Compound, Space group, System, Method, Remark, Result, experiment
ZnGa2SnAs4, I-42m, -, PET-MAD-S 1.6 (machine-learned potential), -, atomic volume 24.1 Å^3/atom, -
Mn2CoZn, P4mm, -, LDA, -, magnetic moment per atom 1.90 Bohr magnetons per atom, -
ordered Mg0.5Cd0.5Sc, P4/mmm, constrained to the MgSc2In lattice, r2SCAN, -, ρ0λ within the basal plane 13.44 10⁻¹⁶ Ω m²; ρ × λ parallel to the c axis 12.23 10⁻¹⁶ Ω m², -
GaAl2P3, I-4m2, uniaxial strain ε = +2.4% along [001], PBEsol on HSE06 bands+SOC, -, "300 K electron mobility averaged over x, y and z 471.9 cm² V⁻¹ s⁻¹; electron mobility along the stress direction at 300 K 602.1 cm² V⁻¹ s⁻¹; electron mobility μe at 300 K averaged over directions normal to the stress axis 406.8 cm² V⁻¹ s⁻¹; one-third of the trace of the hole mobility tensor at 300 K 207.6 cm² V⁻¹ s⁻¹; hole mobility parallel to the applied stress at 300 K 187.1 cm² V⁻¹ s⁻¹; average hole mobility perpendicular to the stress at 300 K 217.8 cm² V⁻¹ s⁻¹", -
BaSrHgP2, Cmc21, -, PBE0, -, theoretical band gap 1.64 eV, -
NaAg2Cl3, I4/mmm, -, HSE06, -, Debye temperature ΘD from the average sound velocity 188.9 K, -
B33 NiTi, Cmcm, -0.5% biaxial strain in the (001) plane, HSEsol, -, atomic volume 13.0 Å^3/atom, unstrained NiTi (P21/m): volume 13.73 Å³/atom (diffraction)
Mg3Cd2ZnTe6, P3m1, -, PET-OMat-S+D3(BJ) (machine-learned potential), without LO-TO splitting, maximum zone-center phonon frequency (no LO-TO splitting) 280 1/cm, -
SrCaNCl, P63mc, -, PBEsol, -, average electron effective mass 0.71 m0, -
AlInWO6, P312, (10-10) plane strained biaxially by -1%, BEEF-vdW, -, E_strained − E_unstrained 2.822 meV/atom; mean biaxial stress (tension positive) -3.929 GPa, -
In2NSb, Pmc21, -, r2SCAN-L, -, atomic volume 24.1 Å^3/atom, -
ZnSnO3, Amm2, -, HSE06, -, lattice constant a 3.203 angstrom; lattice constant b 5.862 angstrom; c-axis lattice parameter 8.911 angstrom; ρ_calc 4.607 g cm⁻³; average nearest-neighbor distance 1.959 angstrom; avg. distance from Zn to its 5 NNs 2.069 angstrom, -
BaCu2Al, C2/m, -, HSE06, -, theoretical band gap 0.00 eV, -
K2RuO2Cl4, I4/mmm, -, PBEsol, doubtful: two programs disagree under PBEsol, average electron effective mass 9.26 m0, -
MoRh2Al3, P4/mmm, -, r2SCAN, -, atomic volume 13.8 Å^3/atom, -
Al4BP5, R3m, -, PBEsol, -, lowest optical phonon frequency at Γ (imaginary shown as negative) 70.18 1/cm, -